{"formula": "NbS2Cl2", "sg": "C2/m", "xc": "optB88-vdW", "E_form [eV atom⁻¹]": -1.2}
{"formula": "MoBr3 (molybdenum(III) bromide)", "sg": "Pmmn", "xc": "HSE06+D3", "E_form [eV atom⁻¹]": -0.7, "lab value": "MoBr3 (phase not stated): formation enthalpy -284 kJ/mol (298 K)"}
{"formula": "C15 LaRh2", "sg": "Fd-3m", "xc": "vdW-DF3-opt2", "E_form [eV atom⁻¹]": -0.7}
{"formula": "molybdite (molybdic anhydride)", "xc": "DFT (LDA)", "E_form [eV atom⁻¹]": -2.2, "lab value": "formation enthalpy -754.3 kJ/mol, or -1.954 eV/atom"}
{"formula": "3R-copper(I) gallium oxide", "xc": "r2SCAN0", "E_form [eV atom⁻¹]": -1.6}
{"formula": "sylvanite (AgAuTe4)", "xc": "OFR2", "E_form [eV atom⁻¹]": -0.1}
{"formula": "K2NiF4-type Ba2ZrS4", "xc": "DFT-PBEsol", "E_form [eV atom⁻¹]": -2.0}
{"formula": "CrB-type PrNi", "xc": "HSE06+D3", "E_form [eV atom⁻¹]": -0.3, "lab value": "formation enthalpy -56.2 kJ/mol (by direct synthesis calorimetry)"}
{"formula": "YGa", "sg": "Cmcm", "xc": "PBE+D3", "E_form [eV atom⁻¹]": -0.7, "lab value": "formation enthalpy -140 kJ/mol, or -0.74 eV/atom (powder, high-temperature direct synthesis calorimetry)"}
{"formula": "scheelite SrWO4", "sg": "I41/a", "xc": "vdW-DF-cx", "E_form [eV atom⁻¹]": -2.8, "lab value": "formation enthalpy -1639 kJ/mol (298 K, Barin's thermochemical tables)"}
{"formula": "cubic zinc monoselenide", "xc": "revTPSS", "E_form [eV atom⁻¹]": -0.6, "lab value": "formation enthalpy -163 kJ/mol (298 K)"}
{"formula": "tetragonal zircon BiVO4", "sg": "I41/amd", "xc": "r2SCAN, corrected for spin-orbit coupling", "E_form [eV atom⁻¹]": -2.0}
{"formula": "CsCl-type YAu", "xc": "MS2", "E_form [eV atom⁻¹]": -0.9}
{"formula": "Ba2B10O17", "sg": "P-1", "xc": "r2SCAN+rVV10", "E_form [eV atom⁻¹]": -2.8}
{"formula": "Pb3Bi2S6", "sg": "Cmcm", "xc": "hybrid DFT (HSE06)", "remark": "it relaxed far from the starting structure", "E_form [eV atom⁻¹]": -0.5}
{"formula": "tetragonal dimanganese boride", "sg": "I4/mcm", "xc": "hybrid DFT (HSE06)", "E_form [eV atom⁻¹]": 0.2, "lab value": "formation enthalpy -91.6 kJ/mol (tetragonal, 298 K)"}